Calculated properties

1. ordered GaAs₀.₅Sb₀.₅ (P3m1): DFT (PBE) cell parameter a 4.223 Å, length of lattice vector c 6.966 Å, mass density 5.187 g/cc, mean distance to the closest neighbouring atom 2.549 Å
2. HfZrTi2O8 (C2/m): DFT (PBE) cell parameter a 9.500 Å, unit-cell edge length b 6.241 Å, length of lattice vector c 4.751 Å, mass density 5.818 g/cc, mean distance to the closest neighbouring atom 2.001 Å, β (conventional cell) 90.56 °
3. β-quartz SiO₂, at 2.5 GPa: DFT (PBE) cell parameter a 5.093 Å, length of lattice vector c 5.590 Å, mass density 2.383 g/cc, mean distance to the closest neighbouring atom 1.625 Å, minimum first-shell coordination distance d_min of O 1.625 Å, distance from O to its farthest first-shell neighbor 1.625 Å [experiment: SiO2 (β-quartz, P6222) at ambient pressure: a = 5.01, c = 5.446 Å, density = 2.53 g/cm³ (high-temperature phase)]
4. TiW (Cmmm), -2% biaxial strain in the (001) plane: DFT (PBEsol) cell parameter a 3.078 Å, unit-cell edge length b 4.428 Å, length of lattice vector c 4.512 Å, mass density 12.51 g/cc, mean distance to the closest neighbouring atom 2.697 Å, minimum first-shell coordination distance d_min of Ti 2.697 Å
5. HfNbSe4, sheet, +1% uniaxial strain in its plane, at right angles to a shortest lattice vector: DFT (PBEsol) cell parameter a 3.542 Å, unit-cell edge length b 6.236 Å, mean distance to the closest neighbouring atom 2.610 Å, z_max − z_min of the atomic positions 3.254 Å, minimum first-shell coordination distance d_min of Nb 2.604 Å, distance from Nb to its farthest first-shell neighbor 2.606 Å
6. TiPBr, two-dimensional structure, -3% uniaxial strain in its plane, at right angles to a shortest lattice vector: DFT (PBEsol) cell parameter a 3.511 Å, unit-cell edge length b 4.670 Å, mean distance to the closest neighbouring atom 2.421 Å, z_max − z_min of the atomic positions 5.492 Å, minimum first-shell coordination distance d_min of P 2.335 Å, distance from P to its farthest first-shell neighbor 2.449 Å
7. AlGa₂YN₄ (Pm), -1.6% uniaxial strain along [100]: DFT (PBEsol) cell parameter a 5.115 Å, unit-cell edge length b 3.315 Å, length of lattice vector c 5.890 Å, mass density 5.178 g/cc, mean distance to the closest neighbouring atom 1.938 Å, minimum first-shell coordination distance d_min of N 1.834 Å
8. SnZn₂GeN₄ (Pc), at 2.5 GPa: DFT (PBE) cell parameter a 5.365 Å, unit-cell edge length b 5.683 Å, length of lattice vector c 8.502 Å, mass density 6.240 g/cc, mean distance to the closest neighbouring atom 1.942 Å, minimum first-shell coordination distance d_min of Ge 1.875 Å
9. NaSb₃O₉ (P6/mmm), -2% biaxial strain in the (0001) plane: DFT (PBE) cell parameter a 7.355 Å, length of lattice vector c 3.979 Å, mass density 4.741 g/cc, mean distance to the closest neighbouring atom 2.008 Å, minimum first-shell coordination distance d_min of Na 2.514 Å, distance from Na to its farthest first-shell neighbor 2.514 Å
10. NbNaO₂ (P6₃/mmc): DFT (PBE) cell parameter a 2.977 Å, length of lattice vector c 11.65 Å, mass density 5.494 g/cc, mean distance to the closest neighbouring atom 2.207 Å [experiment: a = 2.955, c = 11.647 Å (diffraction)]
11. GaInO₃ (R3̄), +2% biaxial strain in the (0001) plane: DFT (PBE) cell parameter a 5.404 Å, length of lattice vector c 14.07 Å, mass density 6.510 g/cc, mean distance to the closest neighbouring atom 2.032 Å, minimum first-shell coordination distance d_min of O 2.002 Å, distance from O to its farthest first-shell neighbor 2.317 Å
12. Mg2TiSiO6 (R3), -1.2% uniaxial strain along [11-20]: DFT (PBEsol) cell parameter a 4.958 Å, length of lattice vector c 13.13 Å, mass density 3.963 g/cc, mean distance to the closest neighbouring atom 1.850 Å, minimum first-shell coordination distance d_min of Si 1.745 Å, distance from Si to its farthest first-shell neighbor 1.894 Å